Computed values

1. ordered SnS1.25Se0.75 (space group Pm): PBE+D3(BJ) calculated bandgap 0.8 eV; vs experiment: SnS1.25Se0.75 (alloy, P-3m1): optical gap 1.71 eV (300 K, piezoreflectance)
2. AlAs3Ga2 (space group Imm2): HSE06@PBE calculated bandgap 1.4 eV
3. MoSSe (space group Pm): LAK calculated bandgap 0.9 eV; vs experiment: MoSSe (P3m1): band gap 1.96 eV (film, 1 layer, 13 K, scanning tunnelling spectroscopy)
4. GaInO3(11-20) (space group R3c), 7.9 Å thick film: HSE06@PBE calculated bandgap 2.8 eV; vs experiment: bulk GaInO3 (β-Ga2O3 type, C2/m): band gap 3.3 eV (approximate)
5. AlBGa2P4 (space group P-42m): HSE03 calculated bandgap 1.7 eV
6. AlIn2Ga3As6 (space group Cm): HSE03 calculated bandgap 0.8 eV
7. In4AlP3As2 (space group R3m): PBEsol calculated bandgap 0.3 eV
8. BiSSbTe2(010) (space group Pm), 14.7 Å thick film: PBE0@PBE calculated bandgap 1.5 eV
9. KRbAu2 (space group Fm-3m), (110) surface, 8.7 Å film: r2SCAN+rVV10 calculated bandgap 1.1 eV
10. cubic BaO3Ti (space group Pm-3m): r2SCAN calculated bandgap 2.2 eV; vs experiment: band gap 3.41 eV (thermal gap from high-temperature equilibrium conductivity (above 600 C), conductivity minimum vs PO2)
11. Li2ZnSi3 (space group P3m1), (11-20) surface, 4.1 Å film: PBEsol (remark: doubtful: the gap is so narrow that the bands may be crossed or inverted) calculated bandgap 0.1 eV
12. Co2Ir (space group Immm): PBEsol (remark: doubtful) calculated bandgap 0.0 eV